[HSE06@PBE] B4N3P (No. 166), 2D slab, 5L (remark: doubtful): electron affinity = 2.78 eV
[AM05] ordered Sn0.8Ge0.2Se0.2Te0.8 (No. 160), (11-20) surface, 6.5 Å slab: electron affinity = 4.04 eV
[LDA] CdScInSe4 (P222): shear modulus (Hill average) = 13.08 GPa, Young's modulus (Hill average) = 35.19 GPa, highest zone-centre vibration of the computed cell = 296.2 cm⁻¹, energy of mixing from CdIn2Se4 and CdSc2Se4 in the P-42m structure = 17.09 meV/atom, Poisson's ratio (Hill average) = 0.346, longitudinal speed of sound in a polycrystal = 3.289 km/s
[HSE06@PBE] vacancy-ordered double perovskite Cs2SnBr6 (Fm-3m), (111) surface, 18.7 Å film: electron affinity = 4.46 eV
[HSE06@PBE] ordered InGa0.5Al0.5O3 (No. 148): computed smallest direct gap = 3.598 eV
[PBE] alpha-sodium vanadium trioxide: lattice constant a = 10.82 Å, lattice constant b = 9.772 Å, lattice constant c = 5.977 Å, density = 2.730 g/cm³, mean distance to the nearest neighbour = 1.830 Å, β of the conventional cell = 110.2 ° [experiment: a = 10.543, b = 9.458, c = 5.876 Å (powder XRD, on the paper's own axes), density 2.91 g/cm³ (α, monoclinic, single crystal, directly measured)]
[PBEsol] Zn5CdSe3Te3 (P31m): density = 5.637 g/cm³, mean distance to the nearest neighbour = 2.506 Å, lattice constant a = 7.246 Å, lattice constant c = 6.860 Å, mean distance from Cd to its 4 nearest neighbours = 2.705 Å, mean distance from Zn to its 4 nearest neighbours = 2.541 Å
[PBEsol] InGaTe5 (No. 82), (100) surface, 7.9 Å slab: mean distance to the nearest neighbour = 2.669 Å, distance between the film's outermost nuclei = 7.047 Å, shortest distance between two atoms = 2.579 Å
[PBEsol] Hg2SeTe (Pmc21): lattice constant a = 4.476 Å, lattice constant b = 7.731 Å, lattice constant c = 7.330 Å, density = 7.957 g/cm³, mean distance to the nearest neighbour = 2.706 Å, shortest distance between two atoms = 2.668 Å
[PBE] Co2FeSi (Fm-3m) (remark: doubtful): density of states within about 0.4 eV of the Fermi level = 0.731 states/eV per atom, spin polarisation near the Fermi level = -46.19 %
[r2SCAN] manganese(IV) oxide (No. 102): largest spin moment on one atom = 2.700 μB [experiment: MnO2 (P42/mnm): ordered moment 2.34 μB (for Mn)]
[PBEsol] β-trisilicon tetranitride, (0001) surface, 4.4 Å slab: ionization potential = 5.90 eV
[PBE+D3(BJ)] TaSnSe4 (P-3m1), Nb substituting for Ta, 1 in 4: lattice constant a = 3.647 Å, lattice constant c = 12.12 Å, mean distance from the doped site to its 6 nearest neighbours = 2.644 Å, change in volume per atom = -0.143 %
[PBEsol] TaHgS2 (No. 166), (11-20) surface, 8.3 Å slab: mean distance to the nearest neighbour = 2.487 Å, distance between the film's outermost nuclei = 7.229 Å, shortest distance between two atoms = 2.289 Å
[PBE] ordered YScAl0.5In1.5N4 (No. 3) (remark: doubtful): mean electronic relative permittivity = 9.546
[LDA] FeNiS2, 2D slab (remark: doubtful: it includes the strain energy of another functional's geometry): energy of mixing from FeS and NiS as such sheets = 19.02 meV/atom
[MACE-MPA-0 (machine-learned potential)] ScGa3O6 (No. 146): bulk modulus = 181 GPa
[PW91] chalcopyrite cadmium germanium diarsenide, (110) surface, 8.6 Å slab: ionization potential = 4.95 eV
[LDA] WMoS2Te2 (Cm), sheet, 3 layers: computed band gap = 0.95 eV
[r2SCAN+D3(BJ)] Bi2Te2Se (No. 166), 2D slab, 3L: ionization potential = 5.10 eV
[PET-MAD-S 1.6 (machine-learned potential)] ordered Hf0.5Ti0.5Si2 (No. 22): lowest optical phonon at the zone centre (negative if imaginary) = 154.7 cm⁻¹
[r2SCAN] Al3Sb2P (No. 119), (100) surface, 10.6 Å slab: computed smallest direct gap = 1.149 eV
[rSCAN] WC-type molybdenum monocarbide, (11-20) surface, 10.2 Å slab: density of states within about 0.2 eV of the Fermi level = 0.413 states/eV per atom
[WC] CsBaI3 (No. 62), (100) surface, 9.1 Å slab: computed smallest direct gap = 4.057 eV
[PBE] RuCoPt3Al5 (No. 38): density of states within about 0.4 eV of the Fermi level = 0.397 states/eV per atom, spin polarisation near the Fermi level = 6.50 %, largest spin moment on one atom = 0.487 μB
[PBE+D3(BJ)] NaBiAsBr (No. 160), neutral Bi vacancy, 28-atom supercell, referenced to the pure elements (remark: doubtful): formation energy = 3.03 eV
[PBE] B27 titanium monosilicide, (010) surface, 11.0 Å slab: density of states within about 0.2 eV of the Fermi level = 0.579 states/eV per atom
[PW91] rock-salt titanium(IV) carbide (No. 225), (001) surface, 8.6 Å slab: density of states within about 0.2 eV of the Fermi level = 0.161 states/eV per atom
[HSE03] SnBiSbTe4 (No. 160), 2D slab, 2L: computed band gap = 0.61 eV
[LDA] Ba4SeS7 (P1): volume = 27.7 Å³/atom
[HSE06@PBE] corundum-type diindium trioxide (No. 167), (10-11) surface, 9.2 Å slab: computed band gap = 2.20 eV [experiment: bulk In2O3 (corundum type, R-3c): band gap 3.0 eV (approximate)]
[PBE] SrCd2P2 (No. 164): formation energy = -0.61 eV/atom